| crystal | space group | system | experiment | theory | result |
|---|---|---|---|---|---|
| C7Nb3Ta10Ti | P3, No. 143 | - | - | r2SCAN | bulk elastic modulus 257 GPa |
| Ge8O2Sr | P-3m1, No. 164 | (10-11) facet | - | r2SCAN | ionization potential 4.6 eV |
| Ga2N4SnZn | P-42m, No. 111 | (102) facet | - | r2SCAN | surface energy per unit area 2.4 J/m² |
| Al2O4RbTl | Pmn21, No. 31 | - | - | r2SCAN | calculated E_gap 4.4 eV |
| HfZnGa2 | P4/mmm | - | - | r2SCAN | mass density 9.86 g/cm^3; formation energy with respect to competing phases -3 meV atom⁻¹; cohesive energy 3.82 eV/atom; density of states at the Fermi level 0.25 per eV per atom |
| Be4CoNi3 | Im-3m, No. 229 | - | - | r2SCAN | mass density 6.55 g/cm^3; formation energy with respect to competing phases -7 meV atom⁻¹; cohesive energy 4.67 eV/atom; density of states at the Fermi level 0.14 per eV per atom |
| B3Be2C2N7 | P1, No. 1 | - | - | rev-vdW-DF2 | mass density 2.28 g/cm^3; formation energy with respect to competing phases 30 meV atom⁻¹ |
| CdZn3Se4 | I-42m | - | - | r2SCAN+rVV10 | cell volume per atom 24 Å³/atom |
| Sr5Ga6O14 | P21/c | - | - | Meep, on r2SCAN with the gap of HSE06 | 193 nm extinction ratio as a wire-grid polarizer 7.2 dB; wire-grid transmittance T at λ = 193 nm 64 % |
| Al5Nb2Zn | P4/mmm, No. 123 | (112) facet | - | r2SCAN | work function φ 4.2 eV |
| La2O4Zn | Pnma, No. 62 | - | - | Boltzmann equation in the hybrid HSE06 | coherence fraction κ_C/κ_L at room temperature (HSE06, BTE) 11.52 %; ratio of maximum to minimum directional lattice thermal conductivity at room temperature from the Boltzmann transport equation with HSE06 1.67; κ_L along the lowest-κ_L direction (HSE06, 300 K) 2.60 W/(m K); mean relative phonon linewidth at room temperature (BTE, HSE06) 3.77 %; average lattice thermal conductivity at room temperature from the Boltzmann transport equation (HSE06) 3.51 W/(m K) |
| Rb3Mo2N5 | R-3c | (21-31) surface | - | r2SCAN | surface energy per unit area 0.9 J/m² |
| HoNiP | P63/mmc, No. 194 | - | - | r2SCAN | mass density 8.52 g/cm^3; formation energy with respect to competing phases -52 meV atom⁻¹; density of states at the Fermi level 0.45 per eV per atom |
| AsCdPZn | P212121, No. 19 | temperature: 600, bands: hse06, carriers: holes, doping: 19 | - | strained cells' stresses (r2SCAN) | input longitudinal modulus for the AMSET calculation 119 GPa |
| Ag6Mg3Ge4O12 | C2/m | - | - | r2SCAN | bulk elastic modulus 128 GPa |
| Ga4SnTe9 | P4, No. 75 | temperature: 600, bands: hse06, carriers: electrons, doping: 19 | - | AMSET without the carriers' screening of phonons (r2SCAN's bands fitted to HSE06's, with spin-orbit coupling) | AMSET electron drift mobility at T = 600 K 104 cm² V⁻¹ s⁻¹; electron drift mobility along the second-best axis at T = 600 K from AMSET 86 cm² V⁻¹ s⁻¹; fraction of electron scattering due to polar phonons in the pure crystal at 600 K 99 %; intrinsic electron–polar-phonon scattering rate at 600 K 66.9 per ps; electron mobility at n = 10¹⁹ cm⁻³ and 600 K (AMSET) 88 cm² V⁻¹ s⁻¹; electrical conductivity at an electron concentration of 10¹⁹ cm⁻³ and 600 K (AMSET) 141 S/cm |
| Te4TlY | P4/mcc, No. 124 | - | - | r2SCAN+rVV10 | formation energy -0.8 eV/atom |
| K2AgSbS4 | Pnn2 | temperature: 300 | - | Boltzmann equation in PET-MAD, on a structure that the potential relaxed and DFT didn't | average phonon broadening relative to mode frequency at room temperature from the BTE with a machine-learning force field 8.85 % |
| Al3Cu2 | P-3m1, No. 164 | - | - | r2SCAN | formation energy -0.2 eV/atom |
| α-MnS | - | - | volume 17.82 Å³/atom (diffraction) | r2SCAN+rVV10 | cell volume per atom 17 Å³/atom |
| AgGaP4SiSn | P-42c, No. 112 | - | - | HSE06 | calculated min. direct gap 1.16 eV; calculated band gap in the presence of spin-orbit coupling 1.01 eV |
| NaPd3TlPb4 | P6/mmm | - | - | r2SCAN | formation energy -0.2 eV/atom |
| Zn2BeTe3 | Imm2 | - | - | r2SCAN with the gap of HSE06, with independent particles | Im(ñ) of the film at 633 nm 0.00; refractive index n of the film at 633 nm 2.88 |
| Cu2In3Al | R3m | - | - | r2SCAN, from the Fermi surface | average unscreened plasma frequency 7.78 eV |
| GaO6ScTe | P42nm, No. 102 | - | - | r2SCAN | formation energy -2.2 eV/atom |
| KNbTe2 | P63/mmc, No. 194 | - | - | G0W0@r2SCAN | fast impact-ionisation onset E_onset (electrons, G0W0) 2.3 eV; calculated G₀W₀ bandgap E_g entering the impact ionisation rates 1.01 eV; onset of fast hole impact ionization (II) in one-shot GW 3.3 eV; hot-electron lifetime 15 eV above the conduction band edge (G0W0) 0.44 fs |
| As4PtSe8Tl2 | P-1, No. 2 | - | - | r2SCAN+rVV10 | cell volume per atom 27 Å³/atom |
| Br5Sn2Tl | I4/mcm, No. 140 | - | - | r2SCAN+rVV10, without spin-orbit coupling, averaged at 300 K | average hole effective mass 1.60 mₑ |
| C2Hf2Sc | P-3m1, No. 164 | - | - | r2SCAN+D4 | bulk elastic modulus 142 GPa |
| Sr3Co(CN)3 | P63/m | - | - | HSE06 | calculated min. direct gap 2.03 eV |
| Sr2Nb5O9 | P4/mmm | - | volume 12.90 Å³/atom (293 K, diffraction) | r2SCAN | cell volume per atom 13 Å³/atom |
| Bi4O9Pb3 | R3, No. 146 | - | - | HSE06 | calculated min. direct gap 3.10 eV; calculated band gap in the presence of spin-orbit coupling 2.89 eV; mass density 7.82 g/cm^3; formation energy with respect to competing phases 76 meV atom⁻¹ |